Simulation summary

r2SCAN+rVV10 predicts that TiCoCuNi (space group P4mm) (on the lattice of TiCoCuAl) has a net magnetization of 0.46 μB per atom.
PBEsol predicts that monoclinic CuZn2O3 (copper zinc oxide) (space group Cm, No. 8) has a net magnetization of 0.05 μB per atom.
PBEsol gives rhombohedral Co3SeSn2Te (space group R3m, No. 160) (-1.5% (10-10) biaxial strain) a net magnetization of 0.09 μB per atom.
PBEsol predicts that Ca2MnVO6 (space group P4/mmm) has a net magnetization of 0.28 μB per atom.
optB88-vdW gives Zr2FePd3 (space group R-3m) a net magnetization of 0.26 μB per atom.
LDA gives monoclinic MnPS3 (space group C2/m, No. 12) (uniaxial [100] strain of -3%) a net magnetization of 0.00 μB per atom.
PBEsol gives cubic Fe (space group Im-3m, No. 229) (under biaxial strain of +1.6% in the (001) plane, other dimensions fixed) a net magnetization of 2.08 μB per atom. Measurements on unstrained Fe (bcc, Im-3m) find a saturation moment per atom of 2.2 μB.
HSE06 predicts that rhombohedral Li3Fe3PtO8 (lithium iron platinum oxide) (space group R-3m, No. 166) (remark: not the ground state) has a net magnetization of 1.00 μB per atom.
r2SCAN predicts that Ni6GaAl (space group P4/mmm) (at 4.5 GPa) has a net magnetization of 0.22 μB per atom.
r2SCAN predicts that NaVS2 (space group C2/m) (+4.5% biaxial strain in the (001) plane) has a net magnetization of 0.00 μB per atom.
PBEsol predicts that CoCuAl2 (space group P4/mmm) (+3% uniaxial strain along [001]) has a net magnetization of 0.00 μB per atom.
LAK gives orthorhombic FeSe (iron selenide) (space group Cmme, No. 67) (+2.4% (001) biaxial strain) a net magnetization of 0.00 μB per atom.
r2SCAN predicts that MnFePd3Ni3 (space group Pmmm) (+0.8% uniaxial strain along [010]) has a net magnetization of 1.30 μB per atom.
r2SCAN predicts that NiFe (space group P4/mmm) has a net magnetization of 1.73 μB per atom. Experiment gives NiFe (alloy, Fm-3m) a saturation moment per atom of 1.64 μB (magnetic induction).
r2SCAN gives FeSbO4 (space group F222) (+1.6% biaxial strain in the (100) plane) a net magnetization of 0.00 μB per atom.
optB88-vdW predicts that Ce2NbVO8 (space group I-4) has a net magnetization of 0.17 μB per atom.
PBE0 gives tetragonal RbMnSb (rubidium manganese antimonide) (space group P4/nmm, No. 129) a net magnetization of 0.00 μB per atom.
vdW-DF-cx gives FeB (space group Pnma) (+2% biaxial strain in the (010) plane) a net magnetization of 0.58 μB per atom. In experiments on unstrained FeB (FeB type, Pnma), the saturation moment per atom is 0.56 μB (bulk magnetic measurements).
PBEsol predicts that 4H-SrMnO3 (space group P63/mmc) (remark: not the ground state) has a net magnetization of 0.60 μB per atom.
r2SCAN predicts that trigonal MnZn7O8 (manganese zinc oxide) (space group P3m1, No. 156) has a net magnetization of 0.31 μB per atom.
PBE gives monoclinic Sr3Mn2P4 (strontium manganese phosphide) (space group C2/c, No. 15) a net magnetization of 0.00 μB per atom.
PBE predicts that RuCoSnAl (space group P4mm) has a net magnetization of 0.10 μB per atom.
LDA gives rhombohedral TiGaO3 (titanium gallium oxide) (space group R3c, No. 161) a net magnetization of 0.20 μB per atom.
PBEsol predicts that zeta-Mn2N (space group Pbcn) (-1.2% uniaxial strain along [001]) has a net magnetization of 1.32 μB per atom.
vdW-DF-cx gives rhombohedral Bi2CoFeO6 (bismuth cobalt iron oxide) (space group R3, No. 146) a net magnetization of 0.50 μB per atom.
PBE predicts that tetragonal MgCd2Mn3Te6 (magnesium cadmium manganese telluride) (space group P4/mmm, No. 123) (under an applied pressure of 1 GPa) has a net magnetization of 1.16 μB per atom.
WC gives tetragonal FePt2Ni9 intermetallic (space group P4/mmm, No. 123) a net magnetization of 0.78 μB per atom.
LDA gives tetragonal BaSrRu2O6 (barium strontium ruthenium oxide) (space group P4/mmm, No. 123) (-1.5% (001) biaxial strain) (remark: doubtful) a net magnetization of 0.26 μB per atom.
r2SCAN predicts that L10 NiPt (space group P4/mmm, No. 123) has a net magnetization of 0.63 μB per atom. Experiment gives Ni0.5Pt0.5 (alloy, Fm-3m) a saturation moment per atom of 0.22 μB (average moment per atom).
TPSS predicts that tetragonal TaVSe5 (tantalum vanadium selenide) (space group I4mm, No. 107) (under an applied pressure of 3 GPa) has a net magnetization of 0.07 μB per atom.
rev-vdW-DF2 gives orthorhombic CuVSeTe (space group Pmm2, No. 25) a net magnetization of 0.00 μB per atom.
r2SCAN gives monoclinic FeNi3B4 (iron nickel boride) (space group Pm, No. 6) (strained +5.4% in shear between [010] and [001]) a net magnetization of 0.19 μB per atom.